Computed values

Task: estimate the evGW0@r2SCAN result for Au2K2SeS (Pmc21).
Answer: calculated E_g 3.53 eV

Task: estimate the HSE result for intermetallic RbBaHgBi (F-43m).
Answer: calculated E_g 1.06 eV

Q: What does evGW0@r2SCAN give for AuY2LiO2Te2 (P-4m2) (+2.4% uniaxial strain along [100])?
A: The calculated E_g is 1.55 eV.

Task: estimate the LDA result for scandium carbide (Sc2C) (R-3m).
Answer: calculated E_g 0.00 eV

Task: estimate the HSE result for sodium indium gallium selenide (Na2InGaSe4) (I-4).
Answer: calculated E_g 2.57 eV

Task: estimate the GGA-PBEsol result for hexagonal MoP (+1.2% shear strain between [11-20] and [0001]).
Answer: calculated E_g 0.00 eV
Experimentally, unstrained MoP (P-6m2) has a band gap of 0 eV (a metal, no gap).

Task: estimate the OFR2 result for strontium zinc aluminum silicide (SrZn2AlSi) (C2).
Answer: calculated E_g 0.00 eV

Q: What does HSE give for titanium vanadium tantalum carbide (TiVTaC3) (Imm2)?
A: The calculated E_g is 0.00 eV.

Q: What does HSE give for francium copper silver oxide (Fr2CuAgO4) (Amm2)?
A: The calculated E_g is 2.76 eV.

Q: What does LDA+SOC give for ruthenium aluminum germanide (Ru4Al3Ge) (Pmmm)?
A: The calculated E_g is 0.00 eV.

Q: What does optB88-vdW give for Pt2Se3Te (P3m1) (-2% uniaxial strain along [1-100])?
A: The calculated E_g is 0.00 eV.

Q: What does HSE give for InTlRbCsTe2 (Pm)?
A: The calculated E_g is 1.54 eV.